Calculated properties

Q: What does r2SCAN give for B2S3 [Cmc21] (+1% uniaxial strain along [100]) (remark: without LO-TO splitting)?
A: The top optical phonon is 713 cm⁻¹.

Task: estimate the AM05 result for AuSn [P2_1/m].
Answer: density of states within about 0.2 eV of the Fermi level 0.410 states/eV per atom and mean Fermi velocity 10.14 10⁵ m/s

Task: estimate the r2SCAN result for CsZnAs [P4/nmm].
Answer: density 5.265 g/cm³, mean distance to the nearest neighbour 2.915 Å, lattice constant a 4.407 Å and mean distance from the Zn site to its 4 nearest neighbours 2.613 Å

Task: estimate the HSE06 result for ScAuAg [I4mm] (+1% uniaxial strain parallel to [110]).
Answer: lowest optical phonon at the zone centre (negative if imaginary) 104.8 cm⁻¹

Task: estimate the WC result for BaMgCuAs2 [I-4m2].
Answer: density of states within about 0.2 eV of the Fermi level 0.478 states/eV per atom

Task: estimate the r2SCAN result for IrAl5 [Pmmm] (biaxial ε∥ = +2.4%, (010) plane).
Answer: longest distance from Ir to its first shell of neighbours 2.930 Å and strain normal to the (010) plane -2.179 %

Q: What does r2SCAN give for PbBi2SnO6 [R3]?
A: The static permittivity is 42.8.

Task: estimate the LDA result for ordered GeS0.25Te0.75 [C2/m] (remark: doubtful: the gap is so narrow that the bands may be inverted).
Answer: mean electron mass 0.05 electron masses

Q: What does PBEsol give for L12 TaCo3 [Pm-3m] (biaxially strained by +2.4% in the (111) plane, cell otherwise fixed)?
A: The lowest optical phonon at the zone centre (negative if imaginary) is 155.4 cm⁻¹.

Task: estimate the r2SCAN result for TiSiC2 [P-4m2] (+0.8% uniaxial strain parallel to [100]).
Answer: lattice constant c 4.603 Å, density 3.516 g/cm³, mean distance to the nearest neighbour 1.943 Å, shortest distance from C to its first shell of neighbours 1.912 Å, longest distance from C to its first shell of neighbours 2.033 Å and mean transverse strain -0.178 %

Task: estimate the PET-MAD-S 1.6 (machine-learned potential) result for In4N2PAs [Pmm2].
Answer: energy of formation -0.08 eV per atom

Task: estimate the vdW-DF2 result for ordered Sc0.25Al0.75N [P3m1] (biaxially strained by +1% in the (0001) plane, cell otherwise fixed).
Answer: computed smallest direct gap 2.978 eV

Q: What does B3PW91 give for Al4P3Sb [Amm2]?
A: The computed smallest direct gap is 1.609 eV.

Q: What does PET-OMAD-S (machine-learned potential) give for WSi [P2_13]?
A: The bulk modulus is 233 GPa.

Q: What does PBEsol give for Ba2SbZnN [P4/mmm]?
A: The density is 5.753 g/cm³, the mean distance to the nearest neighbour is 2.718 Å, the lattice constant a is 5.523 Å, the lattice constant c is 4.503 Å and the mean distance from the Sb site to its 2 nearest neighbours is 2.251 Å.

Task: estimate the vdW-DF-cx result for K3H2F [I4/mmm].
Answer: volume 21.4 Å³ per atom

Task: estimate the r2SCAN result for TaPtAl [F-43m].
Answer: computed smallest direct gap 0.825 eV

Task: estimate the SCAN result for NiSi (nickel monosilicide) [Pmmn].
Answer: density of states within about 0.2 eV of the Fermi level 0.254 states/eV per atom and mean Fermi velocity 6.122 10⁵ m/s

Q: What does PBEsol give for CaGeN [P4/nmm] (+2% uniaxial strain along [001])?
A: The density of states within about 0.2 eV of the Fermi level is 0.174 states/eV per atom, the energy relative to the unstrained cell is 4.833 meV/atom and the uniaxial stress, positive in tension is 4.795 GPa.

Task: estimate the PBEsol result for TiPdCu2 [Pmmn] (at the lattice parameters of TiPdAu2).
Answer: density of states within about 0.2 eV of the Fermi level 0.705 states/eV per atom

Q: What does PBEsol+DMFT give for PdAuAgSn2 [P3m1]?
A: The computed band gap is 0.00 eV.

Task: estimate the r²SCAN+SOC result for Pt3Pd [I4/mmm] (biaxial ε∥ = +3%, (001) plane).
Answer: density of states within about 0.2 eV of the Fermi level 1.544 states/eV per atom, mean Fermi velocity 2.688 10⁵ m/s and mean in-plane stress, positive in tension 4.394 GPa

Task: estimate the PBEsol result for wurtzite gallium nitride (-1.2% uniaxial strain parallel to [1-100]).
Answer: lowest optical phonon at the zone centre (negative if imaginary) 135.7 cm⁻¹, mean lattice thermal conductivity at 300 K 226.4 W/(m K), lattice thermal conductivity across the c axis at 300 K 228.0 W/(m K), lattice thermal conductivity along the c axis at 300 K 223.3 W/(m K) and mean lattice thermal conductivity at 300 K with a single isotope of each element 306.5 W/(m K)
As measured, GaN (P63mc) has a thermal conductivity of 2 W/(cm K), or 200 W/(m K) (single crystal, 1e+18 carriers per cm³, in the basal plane, 298 K, n-type, laser flash) and a thermal conductivity of 2 W/(cm K) (single crystal, 1e+18 carriers per cm³, along c, 298 K, n-type, laser flash). As measured, unstrained GaN (P63mc) has a thermal conductivity of 210 W/(m K) (300 K).

Q: What does r²SCAN+rVV10 give for AlPTe3Se [P1]?
A: The computed band gap is 0.36 eV.